DFT results

At the optB86b-vdW level, trigonal Ge₅Sb₂Te₅ (P3m1) shows a ΔEf of -0.08 eV atom⁻¹.
According to r2SCAN+U, NaMnF3 (Pm-3m) has a crystallographic density Dx of 3.16 g/cc and an energy relative to competing phases of 112 meV/atom. As measured, NaMnF3 (Pnma) has a density of 3.492 g/cm³ (X-ray density).
According to r2SCAN, cubic Co₄ZnAl₃ (Im-3m) has a ΔEf of -0.37 eV atom⁻¹.
According to PBE, cubic IrGa₃ (Pm-3n) has a V/N of 15.2 A^3/atom.
According to PBEsol, harmonic, tetragonal ZnV₂O₆ (I4/mmm) has a lowest non-acoustic phonon frequency at Γ using the PBEsol functional (negative values denote imaginary modes) of -8 cm-1, a highest Γ-point phonon frequency without LO-TO splitting (PBEsol) of 1030 cm-1, a minimum phonon wavenumber over wave vectors that double the unit cell (DFT-PBEsol, negative when imaginary) of -9 cm-1 and a maximum phonon frequency (PBEsol) of 1038 cm-1. When ZnV2O6 (C2/m) is measured, the highest zone-centre phonon is 914 cm⁻¹ (powder, Raman).
According to r2SCAN+rVV10, orthorhombic Tl₂Mg₃Te₄ (Ibam) has a V/N of 33.3 A^3/atom.
According to r2SCAN, hexagonal BaHgPb (P6₃mc) has a crystallographic density Dx of 8.81 g/cc, a cohesive energy Ec of 2.42 eV atom⁻¹ and a Fermi-level density of states of 0.09 per eV per atom.
At the r2SCAN+U level, Cs3NiO2(O2)2 (P-1) shows a crystallographic density Dx of 4.02 g/cc and an energy relative to competing phases of 5 meV/atom.
According to r2SCAN+U, rhombohedral Mn₂TiRuO₆ (R3) has a V/N of 10.9 A^3/atom.
According to PBE, tetragonal Lu₂WOs₅Si₂ (P4/mbm) has a crystallographic density Dx of 15.94 g/cc, an energy relative to competing phases of 71 meV/atom, a cohesive energy Ec of 7.16 eV atom⁻¹ and a Fermi-level density of states of 0.16 per eV per atom.
According to r2SCAN, monoclinic KTcCl₄ (Cm) has a ΔEf of -1.38 eV atom⁻¹.
At the HSEsol level, Fr2PdCl4 (I4/mmm) shows a computed energy band gap of 3.51 eV.
According to a learned potential, quasi-harmonic to first order, on a structure that the potential relaxed and DFT didn't, TaPO2N2 (I41md) has an axial thermal expansivity (1/c)(dc/dT) at 300 K from an ML potential of 3.0 10⁻⁶/K.
At the HSE06 level, orthorhombic Na₂CuTaSe₄ (Fddd) shows a net spin moment of 0.00 Bohr magnetons per atom.
At the PBE level, Ce2B7C (P4bm) shows a compression modulus of 195 GPa.
According to PBE0, orthorhombic BaPb₂F₆ (Immm) has a V/N of 18.3 A^3/atom.
According to r2SCAN, orthorhombic Mn₂Fe₈C (Pmma) has a compression modulus of 149 GPa.
At the r2SCAN+U level, monoclinic Mn₇O₆F₂ (P2/m) shows a maximum atomic magnetic moment μ_max of 4.24 Bohr magnetons, a μ0M of 0.00 T and a ferromagnetic stabilization energy relative to the lowest competing magnetic order of -100 meV per magnetic atom.
According to PBE, pentlandite Co₉S₈ has a V/N of 13.8 A^3/atom. In the lab, it shows a volume of 14.39 Å³/atom (diffraction).
At the r2SCAN+rVV10 level, monoclinic NaNi₃O₆ (C2/m) (remark: the magnetic order is undecided) shows a maximum atomic magnetic moment μ_max of 0.80 Bohr magnetons, a μ0M of 0.00 T and a ferromagnetic stabilization energy relative to the lowest competing magnetic order of -1 meV per magnetic atom.
At the r2SCAN level, cubic CsFeO₂ (Fd-3m) shows a maximum atomic magnetic moment μ_max of 3.45 Bohr magnetons, a μ0M of 0.00 T and a ferromagnetic stabilization energy relative to the lowest competing magnetic order of -554.9 meV per magnetic atom. Experimentally, CsFeO2 (Pbca) has an ordered moment of 3.9 μB (for Fe, neutron powder diffraction).
At the r2SCAN+U level, hexagonal CrCl₃ (P6₃/mcm) shows a maximum atomic magnetic moment μ_max of 2.70 Bohr magnetons, a μ0M of 0.00 T and a ferromagnetic stabilization energy relative to the lowest competing magnetic order of -45 meV per magnetic atom. Measurements on CrCl3 (hexagonal) find an ordered moment of 2.7 μB (for Cr, neutron diffraction). Measurements on CrCl3 (phase not stated) find a saturation magnetisation of 0.388 T.
According to r2SCAN, Ca2PdPt2Be (P43212) has a crystallographic density Dx of 9.35 g/cc, an energy relative to competing phases of 41 meV/atom, a cohesive energy Ec of 4.73 eV atom⁻¹ and a Fermi-level density of states of 0.32 per eV per atom.
According to r2SCAN, orthorhombic Sr₂Fe₃O₃Se₂ (Pbam) has a crystallographic density Dx of 5.76 g/cc, an energy relative to competing phases of 101 meV/atom and a cohesive energy Ec of 4.83 eV atom⁻¹.